AsP3, substitutional Pb impurity at the As site in a sheet, substitution level 1/12 by r2SCAN+rVV10 (remark: doubtful) => ionization potential 5.5 eV
MgAg3Ga3 (R-3m), (10-11) surface, 12.6 Å film by DFT (PBEsol) => surface energy 0.7 J/m²
AgCu5 (Cmmm), (100) surface, 10.9 Å film by r2SCAN+SOC => surface energy 1.5 J/m²
Ag2GeTe3 (Cm), neutral native Ag interstitial, 30-atom simulation cell, with respect to the elemental phases by DFT (LDA) (remark: doubtful: it includes the strain energy of another functional's geometry) => formation energy 0.4 eV
hafnium tantalum vanadium carbide (Hf2Ta3V2C7) (R3m) by hybrid DFT (HSE06) => formation energy -0.8 eV per atom
SnGeSiC7 (Cm) by DFT (PBEsol) => volume 10 Å³ per atom
magnesium scandium titanium sulfide (MgScTiS4) (Imma), neutral Mg vacancy, 28-atom simulation cell, with respect to the elemental phases by r2SCAN+D3(BJ) (remark: doubtful: it includes the strain energy of another functional's geometry) => formation energy 2.5 eV
cesium sodium aluminum fluoride (Cs2NaAlF6) (Fm-3m), neutral Al vacancy, 40-atom simulation cell, with respect to the elemental phases by DFT (PBEsol) => formation energy 17.3 eV
chalcopyrite silver aluminum disulfide by DD-PBE0 => calculated widest gap near the Fermi level 3.379 eV, calculated gap between filled and empty levels 3.379 eV [observed: band gap 3.13 eV (single crystal, room-temperature gap)]
nickel tin antimonide (Ni3Sn2Sb2) (Cm), (010) facet, film 6.0 angstroms in thickness by DFT (PBEsol) => surface energy 1.1 J/m²
Sc2Ag2Ti2Se7S (Cm) by DFT (r2SCAN) => calculated band gap 0.0 eV
titanium niobium antimonide (TiNbSb) (P4/nmm), (100) facet, film 8.8 angstroms in thickness by vdW-DF3-opt2 => density of states within about 0.2 eV of the Fermi level 1.014 states/eV per atom
Mg3Y3IrAgCu (P3), neutral interstitial C, 27-atom simulation cell by hybrid DFT (HSE06) => density of states within about 0.4 eV of the Fermi level 0.561 states/eV per atom
yttrium indium aluminum nitride (Y2In3Al3N8) (P-4), neutral Al vacancy (site 1 of 2), 32-atom simulation cell by DFT (r2SCAN) => net spin moment of the cell 3 μB, largest spin moment on one atom 0.621 μB
NbIr7 intermetallic (Fm-3m), neutral Ir vacancy (next to 10 Ir and 2 Nb), 32-atom host supercell, Nb-rich regime by DFT (PBEsol) (remark: doubtful) => formation energy 2.2 eV
BeCN2 (I-42d), substitutional B impurity at the Be site, substitution level 1/12 by r2SCAN+rVV10 => net spin moment of the cell 1 μB, largest spin moment on one atom 0.076 μB
BaSe3 (Cmcm), (001) surface, 8.8 Å film by hybrid DFT (HSE06) => mean distance to the nearest neighbour 2.579 Å, distance between the film's outermost nuclei 6.430 Å, shortest distance between two atoms 2.358 Å
Zn2SeTe(010) surface (Cm), film 4.1 angstroms in thickness by DFT (PBEsol) => ionization potential 5.6 eV
Fe6Co intermetallic (R-3), (11-20) facet, film 5.2 angstroms in thickness by DFT (LDA) => density of states within about 0.2 eV of the Fermi level 1.200 states/eV per atom, spin polarisation near the Fermi level -47.86 %, largest spin moment on one atom 2.867 μB
CdZn3S2Te2 (P3m1), substitutional Sb impurity at the Te site (site 1 of 2), substitution level 1/8 by hybrid DFT (HSE06) => calculated gap between filled and empty levels 0.000 eV
HgPH3 (P21/m), sheet, 1 layer by rVV10 => ionization potential 5.8 eV
WTaMoRu5 intermetallic (Cm) by rev-vdW-DF2 => density of states within about 0.4 eV of the Fermi level 0.882 states/eV per atom
Fe2PdMn2Co4 intermetallic (C2/m) by DFT (PBEsol) (remark: doubtful) => volume 11 Å³ per atom
CdZnTe2 (I-42d) by hybrid DFT (HSE06) => formation energy -0.6 eV per atom
Ti2Si5C7 (R3m), substitutional P impurity at the Si site (site 2 of 5), 20% P doping by TASK (remark: doubtful: the moment doesn't fit the electron count, so bands are partly filled on this k-mesh) => net spin moment of the cell 0.852 μB, largest spin moment on one atom 0.487 μB
TiCoNiAl intermetallic (F-43m), substitutional Pt impurity at the Co site, substitution level 1/8 by DFT (r2SCAN) (remark: doubtful: the cells may be in different spin or electronic states, so their differences needn't come from the stated change) => density of states within about 0.4 eV of the Fermi level 0.434 states/eV per atom
SrSn2Te3 (P-3m1), (11-20) surface, 4.5 Å film by hybrid DFT (HSE06) => calculated band gap 2.3 eV
hafnium titanium molybdenum nitride (HfTi2MoN4) (P-3m1), (11-20) facet, film 5.9 angstroms in thickness by HISS => calculated band gap 0.0 eV
niobium telluride (Nb3Te4) (P63/m) by hybrid DFT (HSE06) => density of states within about 0.4 eV of the Fermi level 0.292 states/eV per atom
gold bismuth arsenide (AuBi2As), thin (11-20)-oriented layer, slab thickness of about 10 Å, indexed in the ordered cell, Au atoms nearest the surface replaced with Cu by DFT (LDA) => work function 4.4 eV
MnFe2Co3 (P4/mmm) by DFT (r2SCAN) => lattice constant a 2.841 Å, lattice constant c 8.558 Å, density 8.254 g/cm³, mean distance to the nearest neighbour 2.444 Å, shortest distance between two atoms 2.423 Å
wurtzite-derived beryllium silicon nitride by hybrid DFT (HSE06) => calculated widest gap near the Fermi level 6.603 eV, calculated gap between filled and empty levels 6.603 eV